Measurements on SrCu2SiS4 (P3121) find a band gap of 3.04 eV (powder, 295 K, diffuse reflectance). We ran HSE06 on trigonal SrCu2SiS4 (space group P3121, no. 152) and found that its theoretical bandgap is 3.30 eV.

We ran HSE06 on cubic Pr7TiNi8Bi8 (space group F-43m, no. 216) (remark: 4f levels left out) and found that its theoretical bandgap is 0.00 eV.

When tetragonal AgCdGaTe3 (space group I-42d, no. 122) is calculated with HSE06+D3, the net spin moment is 0.00 μB/atom.

We ran r²SCAN on tetragonal Sr2TcO4 (space group I4/mmm, no. 139) and found that its net spin moment is 0.00 μB/atom.

We ran rev-vdW-DF2 on rhombohedral HgGa2Se2 (space group R-3m, no. 166) and found that its formation energy from the elements is -0.42 eV atom⁻¹.

When tetragonal spinel CuMn2O4 is calculated with r²SCAN, the formation energy from the elements is -1.71 eV atom⁻¹.

We ran a search for surface states (r2SCAN) on pyrochlore Er2Ti2O7 (face: (2 1 1)) (remark: 4f levels left out) and found that its theoretical part of the energy gap E_g taken up by surface states is 0.70 eV, its theoretical intrusion of filled surface bands into the bulk gap is 0.55 eV and its theoretical intrusion of empty surface bands into the bulk gap is 0.14 eV.

We ran r²SCAN on cubic NdCd (100) (space group Pm-3m, no. 221) and found that its surface energy is 1.05 J m⁻².

When rhombohedral Hf2Ta2C3 (space group R-3m, no. 166) is calculated with r2SCAN, harmonic, the lowest Γ-point optical phonon frequency (r2SCAN, negative if imaginary) is 84 cm^-1, the max. phonon frequency at q = 0 (r2SCAN, without NAC) is 689 cm^-1, the ω_min at cell-doubling q-points (r2SCAN, negative if imaginary) is 49 cm^-1, the phonon ω_min (r2SCAN, negative if imaginary, else 0) is 0 cm^-1, the upper limit of the r2SCAN phonon spectrum is 702 cm^-1 and the first moment of the normalized r2SCAN phonon density of states is 346 cm^-1.

When TbMgAg (space group P-62m) is calculated with r²SCAN (remark: 4f moments left out), the net spin moment is 0.00 μB/atom.

When D019 WIr3 (space group P63/mmc) is calculated with r²SCAN, the formation energy from the elements is -0.37 eV atom⁻¹.

We ran r²SCAN on cubic MgPt2 (space group Fd-3m, no. 227) and found that its ρ_calc is 13.35 g/cm^3, its signed distance to the hull of all other phases (positive above) is 150 meV atom⁻¹, its E_coh per atom is 4.92 eV atom⁻¹ and its density of states at the Fermi level is 0.65 per eV per atom.

We ran HSE06 on Ca23NiGe4O32 (space group Cmmm) and found that its theoretical bandgap is 4.19 eV.

When dolomite-type SrSn(BO3)2 (space group R-3, no. 148) is calculated with G0W0 with spin-orbit coupling, the theoretical bandgap is 6.93 eV.

We ran the study of a defect (r2SCAN+rVV10, against HSE06's band edges, with one trapped carrier's self-interaction removed) on K incorporated on the Ba sublattice (K_{Ba}) in orthorhombic Ba3TaAs3O (space group Pnma, no. 62) and found that its ΔE_f of the defect at midgap under optimal growth conditions for its formation is 0.35 eV.

We ran r²SCAN on the (210) surface of Ta3Ge (space group I-4) and found that its surface energy is 2.47 J m⁻².

We ran r2SCAN+rVV10 on trigonal BaMg2Sb2 (space group P-3m1, no. 164) and found that its formation energy from the elements is -0.96 eV atom⁻¹.

When orthorhombic LiSrAs (space group Pnma, no. 62) is calculated with r²SCAN, the formation energy from the elements is -1.21 eV atom⁻¹.

When tetragonal Y2RuIn (space group P4/mmm, no. 123) is calculated with r²SCAN, the ρ_calc is 7.05 g/cm^3, the signed distance to the hull of all other phases (positive above) is -19 meV atom⁻¹, the E_coh per atom is 4.76 eV atom⁻¹ and the density of states at the Fermi level is 0.40 per eV per atom.

We ran r²SCAN on the (11-23) surface of La2Rh3Cu (space group R-3m) and found that its surface energy is 1.31 J m⁻².

We ran r²SCAN on tetragonal YHf4N4 (space group I4/m, no. 87) and found that its ρ_calc is 11.75 g/cm^3, its signed distance to the hull of all other phases (positive above) is 81 meV atom⁻¹, its E_coh per atom is 7.11 eV atom⁻¹ and its density of states at the Fermi level is 0.28 per eV per atom.

As measured, Cs0.5Li3.5P2O7 (P-1) has a volume of 12.04 Å³/atom (293 K, diffraction). We ran r²SCAN on triclinic ordered Cs0.5Li3.5P2O7 (space group P-1, no. 2) and found that its volume per atom is 12.0 A^3/atom.

We ran r²SCAN on orthorhombic Y2AgS (space group Cmcm, no. 63) and found that its theoretical bandgap is 0.00 eV.

When Ga6SnTe10 (space group C2) is calculated with a learned potential, on slabs that it relaxed and DFT didn't, the average surface energy of the equilibrium crystal shape from slabs relaxed with a machine-learned potential rather than DFT is 0.39 J m⁻², the surface area share of the dominant form in the equilibrium morphology (slabs relaxed by ML potential, not DFT) is 42 %, the Wulff shape flatness (MLIP-relaxed slabs, no DFT relaxation) is 1.345, the Wulff shape elongation (MLIP-relaxed slabs, no DFT relaxation) is 1.22 and the Wulff particle sphericity Ψ (surface slabs relaxed by a machine-learning force field, not DFT) is 0.90.